{"formula": "Zr2FeSi2", "sg": "C2/m", "xc": "SevenNet-0 (machine-learned potential)", "volume [Å³/atom]": 16}
{"formula": "GeAsF5", "sg": "P1", "xc": "rev-vdW-DF2", "volume [Å³/atom]": 16}
{"formula": "BaTeS3", "sg": "Pnma", "xc": "GGA-PBEsol", "volume [Å³/atom]": 27}
{"formula": "ordered Sc2Se1.5Te1.5", "sg": "C2/m", "xc": "rev-vdW-DF2", "volume [Å³/atom]": 27}
{"formula": "Cu4Al", "sg": "I4/m", "xc": "GGA-PBEsol", "volume [Å³/atom]": 12}
{"formula": "NbCo2Ni2Ag", "sg": "Imm2", "xc": "PET-OMat-S (machine-learned potential)", "volume [Å³/atom]": 13}
{"formula": "CsKAs3", "sg": "Fmmm", "xc": "DFT-LDA", "volume [Å³/atom]": 32}
{"formula": "Ta5Co", "sg": "P2/m", "xc": "r²SCAN", "volume [Å³/atom]": 17}
{"formula": "stannite-type Cu2ZnSnS4", "xc": "r²SCAN", "volume [Å³/atom]": 20, "experiment": "Cu2ZnSnS4 (I-4): volume = 20.02 Å³/atom (293 K, diffraction)"}
{"formula": "V4NiGa", "sg": "Cmmm", "xc": "GGA-PBEsol", "volume [Å³/atom]": 13}
{"formula": "HfS2", "sg": "R-3m", "xc": "MACE-MPA-0+D3(BJ) (machine-learned potential)", "volume [Å³/atom]": 22}
{"formula": "HfCrRuAl", "sg": "F-43m", "xc": "r²SCAN", "volume [Å³/atom]": 15}